DFT results

[GGA-PBEsol] Ge₂PdPt (space group Pmc2₁): calculated bandgap = 0.00 eV
[HSE06@PBE] MoTe₂, sheet, two layers, turned 180°, Te over a hollow: calculated bandgap = 1.49 eV
[GGA-PBE] Al₂O₈SbV (space group P3m1), 1 + 1 superlattice: calculated bandgap = 2.92 eV
[GGA-PBEsol] ordered AlP₀.₅As₀.₂₅Sb₀.₂₅ (space group I-4): calculated bandgap = 1.08 eV
[LDA+U] O₃SrTi (space group P4mm): calculated bandgap = 2.05 eV; vs measured: O3SrTi (Pm-3m): band gap 3.24 eV (powder, diffuse reflectance)
[LDA+SOC] ordered In₀.₅Ga₀.₅P₀.₅Sb₀.₂₅As₀.₂₅ (space group P3m1), 1 + 1 superlattice: calculated bandgap = 0.00 eV
[GGA-PBE] In2AlGaP2As2 (space group P1), 2 + 2 superlattice: calculated bandgap = 0.38 eV
[HSE06@PBE] polar orthorhombic O₂Zr: calculated bandgap = 5.89 eV; vs measured: O2Zr (P21/c): band gap 5.3 eV
[r2SCAN+D3(BJ)] BiSbSe₂Te, sheet: calculated bandgap = 1.19 eV
[HSEsol] ordered ZnSe₀.₅Te₀.₅ (space group P3m1): calculated bandgap = 1.44 eV; vs measured: ZnSe0.5Te0.5 (alloy, F-43m): band gap 2.12 eV
[LAK] ordered Ba₀.₅Sr₀.₅ZrO₃ (space group P4/mmm), 1 + 1 superlattice: calculated bandgap = 3.87 eV
[GGA-PBEsol] PbSiTi₂ (space group Pmmm): calculated bandgap = 0.00 eV
[LDA] ideal β-cristobalite GeO2 (space group Fd-3m): calculated bandgap = 3.04 eV; vs measured: GeO2 (rutile, P42/mnm): band gap 4.6 eV
[PBE+D3(BJ)] InGaS2, sheet, two layers, turned 180°, S over a hollow: calculated bandgap = 1.46 eV
[LDA] In₂S₄Zn, sheet: calculated bandgap = 0.00 eV
[r²SCAN] GeSiW (space group Pmmn), 2 + 2 superlattice: calculated bandgap = 0.00 eV
[GGA-PBEsol] Li3OCl (space group Pm-3m): calculated bandgap = 4.76 eV
[GGA-PBE] SrPd2AsP (space group I4mm): calculated bandgap = 0.00 eV
[GW (G0W0@PBE)] A-type Y2O3 (space group P-3m1): calculated bandgap = 5.74 eV; vs measured: Y2O3 (Ia-3): band gap 5.6 eV (approximate)
[PBE0@PBE] Al₃AsPSb (space group Pmm2), 1 + 1 superlattice: calculated bandgap = 2.02 eV
[HSE06@PBE] WSe2, sheet, two layers, turned 180°, Se over a hollow (remark: doubtful: the step to a band edge, which was taken from another method's bands, may not hold here): calculated bandgap = 1.94 eV
[LDA+SOC] Br₂Cd, sheet, two layers, parallel, Br over Br: calculated bandgap = 2.68 eV
[PBE+D3] ordered Al₀.₅Ga₀.₅N (space group P3m1), 1 + 1 superlattice: calculated bandgap = 2.92 eV
[r²SCAN] ordered Mo₀.₅W₀.₅GeSi (space group C2/m), 2 + 2 superlattice: calculated bandgap = 0.00 eV